First-principles data

compound; space group; case; experiment; functional; remark; result
ordered CdS0.8Se0.2; R3m, rhombohedral; pressurized to 8 GPa; -; Stillinger-Weber (force field); -; atomic volume 22.6 Å^3/atom
HgCrF6; R-3; -; volume = 13.54 Å³/atom (diffraction); r²SCAN+rVV10; -; atomic volume 12.9 Å^3/atom
GeSi5; Imm2, orthorhombic; pressurized to 4 GPa; -; r2SCAN; without LO-TO splitting; top zone-centre optical mode 531 1/cm
hafnium germanate (HfGeO4); C2/m, monoclinic; -; -; SevenNet-0 (machine-learned potential); without LO-TO splitting; top zone-centre optical mode 894 1/cm
NiCdLa4O4; Cmmm, orthorhombic; -; -; PET-OMat-S (machine-learned potential); -; atomic volume 22.0 Å^3/atom
NaKPH; P3m1, trigonal; -; -; DD-r²SCANH; -; computed minimum direct energy gap 2.882 eV
CuMgTe2; Amm2, orthorhombic; -; -; HSE06; -; formation energy from the elements -0.42 eV/atom
AlGaNiRu; Pmmm, orthorhombic; -; -; PET-OMat-S (machine-learned potential); -; "Hill shear modulus 91.01 GPa; modulus of elasticity (Hill average) 233.3 GPa; Poisson's ratio (Voigt–Reuss–Hill average) 0.281; isotropic aggregate VP 6.036 km/s; vt (polycrystal) 3.329 km/s; Debye temperature from elastic constants 470.1 K"